Computed values

cristobalite-type boron arsenate | r2SCAN+rVV10 | bulk modulus: 60 GPa [experiment: bulk modulus = 49 GPa (powder, high-pressure X-ray diffraction)]
Ho2C2Te (C2/c) | HSE06 | formation energy: -0.83 eV/atom
La2Fe2S5 (#36) | r2SCAN+DMFT at 600 K with no U on the anions (remark: with a gap that is probably too wide) | photon energy at which an insulator's absorption reaches 5 per μm by DMFT: 1.8 eV | solar absorptance of an insulator's 200 nm film by DMFT: 58 % | absorption coefficient at 633 nm by DMFT: 5.8 per μm | reflectance at 633 nm by DMFT: 27 %
rutile MgF2 (P42/mnm) | r2SCAN (remark: without LO-TO splitting) | highest zone-center phonon: 517 cm-1 [experiment: highest zone-centre phonon = 511.2 cm⁻¹ (rutile, single crystal, 300 K, Raman spectroscopy)]
SrAl2SiO3N2 (P212121) | r2SCAN | lattice thermal conductivity along c at 300 K by the Boltzmann equation in r2SCAN: 2.21 W/(m K)
GaAl2N3 (#8) | Boltzmann equation in r2SCAN | share of the lattice thermal conductivity that is tunnelling between modes at 300 K by the Boltzmann equation in r2SCAN: 0.10 % | ratio of the best direction's lattice thermal conductivity to the worst's at 300 K by the Boltzmann equation in r2SCAN: 1.47 | lattice thermal conductivity in its worst direction at 300 K by the Boltzmann equation in r2SCAN: 105.80 W/(m K) | mean width of the phonons, as a share of their frequency, at 300 K by the Boltzmann equation in r2SCAN: 0.27 % | mean lattice thermal conductivity in r2SCAN at 300 K: 129.2 W/(m K)
IrSbTe (P213), temperature: 600, bands: hse06, carriers: holes, doping: 19 | strained cells' levels (r2SCAN, without spin-orbit coupling) | holes' deformation potential: 1.5 eV
beta-NaFeO2-type magnesium tin nitride | HSE06 | calculated least direct gap: 2.32 eV | calculated band gap with spin-orbit coupling: 2.32 eV | density: 5.13 g/cm³ | energy above competing phases: -35 meV/atom [experiment: MgSnN2 (alloy, Fm-3m): band gap = 2.3 eV]
scheelite-type BaWO4 (I41/a), temperature: 1000, phases: crystal | r2SCAN | volume of the crystal at 1000 K, by ab initio dynamics: 17.62 Å³ per atom
KNdO2 (#166) | a model fitted to full electron-phonon transport (PBEsol, on bands fitted to HSE06's) | best power factor with electrons, as a mean over directions, by a model fitted to full matrix elements: 6.7 μW/(cm K²)
V8O (#136) | r2SCAN, harmonic | top of the phonon spectrum by r2SCAN: 691 cm⁻¹ | lowest phonon among the waves that double the cell (negative if imaginary) by r2SCAN: 58 cm⁻¹ | ratio of the lowest phonon gap's upper edge to its lower (1 if there is no gap) by r2SCAN: 1.11 | harmonic heat capacity per volume at 298 K by r2SCAN: 2.889 MJ/(m³·K)
Y2ReO5 (P4/n) | r2SCAN | formation energy: -3.08 eV/atom
dinickel trioxide (Ni2O3) (#167) | r2SCAN | volume: 8.9 Å³/atom
Pr2Zn3Ge6 (#63) | r2SCAN, from the optical spectrum | plasma energy of the free electrons: 2.96 eV
Ga2SiO5 (#141) | HSE06 | calculated least direct gap: 5.78 eV
zinc-blende CdTe (F-43m) | r2SCAN | density: 5.65 g/cm³ | energy above competing phases: -333 meV/atom | cohesive energy: 2.24 eV/atom [experiment: density = 5.854 g/cm³ (single crystal, 293 K), cohesive energy = 2.06 eV per atom (heats of formation)]
Na2ZnSiTe4 (#121) | AMSET without the carriers' screening of phonons (r2SCAN's bands fitted to HSE06's, with spin-orbit coupling) | share of polar phonons in the pure crystal's scattering of holes at 900 K: 97 % | ratio of the best axis's peak power factor with holes at 900 K by AMSET to the worst axis's at that doping: 1.2 | peak power factor with holes at 900 K by AMSET along the best axis: 11.1 μW/(cm K²) | conductivity with 10¹⁹ holes per cm³ at 900 K by AMSET: 8 S/cm | mobility with 10¹⁹ holes per cm³ at 900 K by AMSET: 5 cm²/(V s)
ordered Mg0.2Zn0.8Te (#156) | HSE06 (remark: without LO-TO splitting) | highest zone-center phonon: 296 cm-1
Pd4S (P-421c) | r2SCAN with the coupling to phonons | Sommerfeld coefficient γ in r2SCAN, with any correction for spin-orbit coupling: 7.71 mJ/(mol K²)
Sc2O3 (R-3c) | r2SCAN | bulk modulus: 189 GPa [experiment: Sc2O3 (Ia-3): bulk modulus = 189 GPa (powder, equation of state)]
LaBiO3 (#161), temperature: 300 | Boltzmann equation in the hybrid HSE06 (remark: relaxed again to a c axis 6% longer than its try's) | mean lattice thermal conductivity at 300 K by the Boltzmann equation in HSE06: 2.79 W/(m K) | lattice thermal conductivity in its worst direction at 300 K by the Boltzmann equation in HSE06: 2.34 W/(m K) | ratio of the best direction's lattice thermal conductivity to the worst's at 300 K by the Boltzmann equation in HSE06: 1.29 | mean width of the phonons, as a share of their frequency, at 300 K by the Boltzmann equation in HSE06: 3.50 % | share of the lattice thermal conductivity that is tunnelling between modes at 300 K by the Boltzmann equation in HSE06: 10.38 %
Cu2AlS3 (#9) | HSE06 | calculated band gap: 0.00 eV
magnesium cobaltite (MgCo2O4) (#227), (100) facet, ISPIN = 1 | r2SCAN | ionization potential: 4.87 eV
ordered Cd0.2Zn0.8S (#156) | r2SCAN | lattice thermal conductivity in its best direction at 300 K by the Boltzmann equation in r2SCAN: 13.09 W/(m K)